DFT results

At the DFT-LDA level, InNi2Zr (No. 225) (on the lattice of TiNi2In) shows a net moment of 0.0 μB per atom.
At the r2SCAN+rVV10 level, CuCo2Hf (No. 123) shows a net moment of 0.2 μB per atom.
According to LDA+U, FeLiO3 (No. 148) has a net moment of 0.0 μB per atom.
At the DFT-LDA level, VS2 (R3m) (-3.6% uniaxial strain along [1-100]) shows a net moment of 0.0 μB per atom.
According to r2SCAN meta-GGA, FeLaBaO4 (No. 107) has a net moment of 0.7 μB per atom.
At the r2SCAN+rVV10 level, InCu4Mn (No. 216) (+1% uniaxial strain along [110]) shows a net moment of 0.7 μB per atom.
According to HSE06 hybrid DFT, EuMn2As2 (P-3m1) (remark: not the ground state) has a net moment of 3.4 μB per atom.
According to GGA-PBEsol, V3HfC2N2 (No. 156) (on the lattice of HfTa3C2N2) has a net moment of 0.2 μB per atom.
According to OFR2, Mn2Ge (No. 194) (+1% biaxial strain in the (0001) plane) has a net moment of 1.5 μB per atom.
According to r2SCAN meta-GGA, Co2B (No. 140) has a net moment of 0.9 μB per atom. Measurements on it find a saturation moment per atom of 0.5222 μB (single crystal, easy-axis spontaneous magnetization from Arrott-Belov plots).
According to GGA-PBEsol, Ni4CaO8 (No. 166) (-1.5% uniaxial strain along [0001]) has a net moment of 0.1 μB per atom.
At the GGA-PBEsol level, Al4Co5Ge (No. 123) (-0.5% uniaxial strain along [001]) shows a net moment of 0.1 μB per atom.